Computed values

Formula  Space group  System  observed  Functional  Remark  Result
ZnTe (zinc telluride)  No. 181  -3.6% biaxial strain in the (11-20) plane  unstrained ZnTe (zincblende, F-43m): hole mass 0.6 m_e  r2SCAN  -  hole mass (harmonic mean over directions) 0.184 m_e; energy relative to the unstrained cell 24.32 meV/atom; mean in-plane stress, positive in tension -4.208 GPa
CI4  I-42m  -  -  LDA+SOC  doubtful  hole mass (harmonic mean over directions) 1.313 m_e
CaBiPO6  No. 149  -  -  r2SCAN  doubtful  hole mass (harmonic mean over directions) 4.069 m_e
cesium sodium iridium chloride (Cs2NaIrCl6)  No. 225  -  -  r2SCAN  -  hole mass (harmonic mean over directions) 2.838 m_e
CsHgN3O6  R3  -4.5% biaxial strain in the (0001) plane  -  HSE06  doubtful  hole mass (harmonic mean over directions) 1.203 m_e
MgZn3SeTe3  No. 160  -  -  SG4  -  hole mass (harmonic mean over directions) 0.234 m_e
K2Li2HfS4  C2/m  -  -  r²SCAN+rVV10+SOC  doubtful  hole mass (harmonic mean over directions) 0.755 m_e
NaAgI6  P-1  +0.75% biaxial strain in the (001) plane  -  HSE06  doubtful  hole mass (harmonic mean over directions) 0.488 m_e
3R-gallium selenide  -  +0.5% uniaxial strain along [11-20]  GaSe (phase not stated): hole mass 0.5 m_e (density-of-states, approximate value, p-type, Hall constant)  HLE17  -  hole mass (harmonic mean over directions) 0.465 m_e
C4H6O2  No. 14  at 3 GPa  -  rMS-RPBEl  -  hole mass (harmonic mean over directions) 3.704 m_e
C9H8BrNO2  No. 2  at 6 GPa  -  r²SCAN+D4  -  hole mass (harmonic mean over directions) 0.802 m_e
PbFBr  -  2D sheet  -  GLLB-SC  doubtful  hole mass (harmonic mean over directions) 1.027 m_e
K3AlF6 (potassium hexafluoroaluminate)  No. 148  -  -  PBEsol+D3(BJ)  doubtful  hole mass (harmonic mean over directions) 6.223 m_e
delafossite LaCuO2  R-3m  -1.5% biaxial strain in the (11-20) plane  -  PBEsol  doubtful  hole mass (harmonic mean over directions) 1.877 m_e
SnS2 (tin disulfide)  No. 166  -  -  r²SCAN+D3(BJ)  doubtful  hole mass (harmonic mean over directions) 1.315 m_e
HfRuI6  P-31m  -  -  TASK  doubtful  hole mass (harmonic mean over directions) 6.852 m_e
Au2AsPS8  No. 81  -  -  PBEsol  -  hole mass (harmonic mean over directions) 1.181 m_e
C6H8Cl2N2Pd  No. 13  -1% biaxial strain in the (010) plane  -  r²SCAN+rVV10  -  hole mass (harmonic mean over directions) 1.079 m_e
MoSe2 (molybdenum diselenide)  No. 187  -  MoSe2 (P63/mmc): hole mass 0.6 m_e (monolayer, 80 K, micro-ARPES)  r²SCAN+rVV10  -  hole mass (harmonic mean over directions) 1.042 m_e
CoTiO3 (cobalt(II) titanate)  No. 62  -  CoTiO3 (ilmenite, R-3): ordered moment 3.08 μB (for Co, 1.5 K, neutron powder diffraction)  r2SCAN  -  hole mass (harmonic mean over directions) 4.700 m_e; largest spin moment on one atom 2.649 μB
Cs2ZnSi  Cmcm  -  -  r2SCAN  -  hole mass (harmonic mean over directions) 0.559 m_e
rubidium silver hafnium oxide (Rb2Ag2HfO4)  No. 21  -  -  revTPSS  -  hole mass (harmonic mean over directions) 1.458 m_e
Pb5SSeTe3  No. 160  -  -  PBEsol  -  hole mass (harmonic mean over directions) 0.568 m_e
BAs  P42/mnm  -  -  PBEsol  -  hole mass (harmonic mean over directions) 0.309 m_e